* MnAl2Ge in Cmcm, (130) surface: r2SCAN WF 4.3 eV
* SnIrSe in P2₁/c, no. 14: r2SCANh magnetization M 0.0 Bohr magnetons per atom
* GaTaO4 in C2/m: HSE06 heat of formation -2.5 eV/atom
* DyCoSn in Pnma, no. 62: r2SCAN+rVV10 (remark: 4f levels left out) calculated VBM–CBM gap 0.0 eV
* pyrite-type GeN₂: r2SCAN+rVV10 shear modulus 254 GPa, modulus of elasticity 585 GPa
* CeRu₂CP in Cmcm, no. 63: r2SCAN+rVV10 shear modulus 86 GPa, modulus of elasticity 225 GPa
* Y3BiS6 in P21/m: r2SCAN+rVV10 heat of formation -1.9 eV/atom
* tungsten dioxydifluoride (WO₂F₂) in Pmc2₁, no. 26: HSE06+D3 average volume per atom 19 Å³ per atom
* Nb₂Co₃Ge in P6₃/mmc, no. 194, (101̄0) slab: r2SCAN γ_surf 2.5 J m-2
* Ga2SiS in P-4m2: r2SCAN magnetization M 0.0 Bohr magnetons per atom
* KTe₂F₉ in P1̄, no. 2: r2SCAN+rVV10 average volume per atom 15 Å³ per atom
* NaMgBO₃ in C2/c, no. 15: a hybrid's calculation of manganese's light (HSE06 ΔSCF on r2SCAN+U's structure, scaled to measurement) Eem(Mn²⁺) 1.708 eV
* Cs₂₄Cr₇O₂₅(SeO₃) in P1, no. 1: HSE06 heat of formation -1.7 eV/atom
* Mg₇HgZn₄O₁₂ in P3m1, no. 156, (011̄1) slab: r2SCAN γ_surf 0.8 J m-2
* Tb3GaS2 in I4/mmm, no spin: HSE06 mass per unit volume 7.36 g/cm³
* CuZn₃Ni₃₆O₄₀ in P1̄, no. 2: HSE06 mass per unit volume 6.83 g/cm³, energy above the convex hull of competing phases 18 meV/atom